Computed values

Crystal	Symmetry	Case	Functional	Calculated bandgap [eV]	experiment
Zr$_{3}$Ge$_{2}$SiN$_{8}$	No. 6	-	HSE06@PBE	3.25	-
Sn2PBr	Amm2	at 1.5 GPa	optB86b-vdW	0.00	-
VNbAl$_{6}$	No. 12	at 8 gigapascals	DFT (LDA)	0.00	-
YLuO$_{3}$	No. 156	-	HSE06@PBE	5.94	-
rock-salt silver(I) chloride	No. 225	shear strain of +3% between the [001] and [110] directions	GW (G0W0 from PBE)	2.10	unstrained AgCl (NaCl-type, Fm-3m): band gap = 3.25 eV (single crystal, indirect, optical absorption)
HAuO2	Pnnm	at 10 GPa	DFT-r2SCAN	0.00	-
SnSiS4	Fmm2	-	mBJ	2.62	-
zinc-blende magnesium sulphide	-	-	GW (G0W0 from LDA)	5.01	-
GeSi3O8	C2/m	+1% uniaxial strain along [001]	HSE06@PBE	6.19	-
tungsten disulphide	No. 194	cell parameters taken from WSe$_{2}$	DFT-HSE06	1.12	unstrained WS2 (P63/mmc): band gap = 1.49 eV (scanning tunnelling spectroscopy)
cadmium orthosilicate	No. 122	cell parameters taken from Zn$_{2}$SiO$_{4}$	HSE06@PBE	3.34	-
rutile GeO2	P42/mnm	-	DFT (LDA)	1.89	band gap = 4.6 eV (rutile)
Cd2SeTe	R3m	+3% biaxial strain in the (0001) plane	PBE0@PBE	1.45	-
ordered W$_{0.5}$Mo$_{0.5}$O$_{3}$	-	two-dimensional crystal	DFT-HSE06	2.39	-
Ba$_{3}$Sn$_{2}$TiO$_{9}$	No. 123	+1.6% (100) biaxial strain, out-of-plane dimension fixed	DFT-r2SCAN	1.76	-
PbBeS2	I4/mcm	-	DFT (LDA)	0.00	-
ordered Ga$_{0.5}$Al$_{0.5}$N	No. 156	(0001) biaxial strain, ε = +1.5%	PBE+D3(BJ)	2.75	-
TiMo$_{3}$C$_{4}$	No. 12	-	WC	0.00	-
ordered W$_{0.75}$Mo$_{0.25}$Se$_{2}$	No. 25	+3% axial strain in the [010] direction	HSE06@PBE	1.40	-
Ge$_{2}$Y$_{2}$Te$_{5}$	No. 164	-	PBE0@PBE	1.90	-
LiZnF$_{3}$	No. 62	-	PBE0@PBE	7.51	-
Ag3NbO4	C2/c	-	DFT-HSE06	2.28	-
rutile manganese difluoride	No. 136	-	r²SCANh	4.31	band gap = 9.0 eV (rutile)
Hf$_{5}$SiN$_{8}$	No. 82	-	PBE0@PBE	3.41	-